First-principles data

formula; space group; system; method; remark; result; expt.
Nb2IrCo; P4/mmm; -; MACE-MPA-0 (machine-learned potential); -; bulk modulus B_0 225 GPa; -
tetragonal Sr2GaTaO6 (strontium gallium tantalate); I4/m; ε_biax = -0.5% in the (001) plane; PET-OMat-S+D3(BJ) (machine-learned potential); -; volume per atom 12 Å³/atom; unstrained Sr2GaTaO6 (I4/m): volume 12.27 Å³/atom (298 K, diffraction)
CdZnSi2O6; R3; +1.5% uniaxial strain along [1-100]; PET-OMAD-S (machine-learned potential); -; volume per atom 10 Å³/atom; -
rhombohedral Sb2S3 (antimony(III) sulfide); R-3m; ε_biax = +0.75% in the (0001) plane; PBE+D3(BJ); -; "lattice parameter along the a axis 3.909 Å; unit-cell parameter c 26.96 Å; mass density 4.745 g/cm3; ⟨d_NN⟩ 2.711 Å; shortest center-to-vertex distance in the Sb coordination polyhedron 2.670 Å; longest Sb–X distance (X = first-shell neighbor) 2.875 Å"; unstrained Sb2S3 (Pnma): density 4.562 g/cm³
L10 MnNi; P4/mmm; -; r2SCAN; doubtful: it relaxed to a cell whose proportions differ from the given one's by over 8%; volume per atom 12 Å³/atom; volume 11.89 Å³/atom (diffraction)
monoclinic Ga2Ge2O7; C2/c; -; PBE; -; "lattice parameter along the a axis 7.384 Å; b 8.105 Å; unit-cell parameter c 9.966 Å; mass density 4.755 g/cm3; ⟨d_NN⟩ 1.779 Å; β (conventional cell) 111.7 deg"; -
monoclinic Mn2SrO4; C2/c; -; PBE; -; net magnetization 0.0 Bohr magnetons per atom; -
SnTiS2Se2; -; freestanding sheet; rSCAN; -; density of electronic states g(E) within roughly 0.2 eV on either side of the Fermi level 0.162 states/eV per atom; -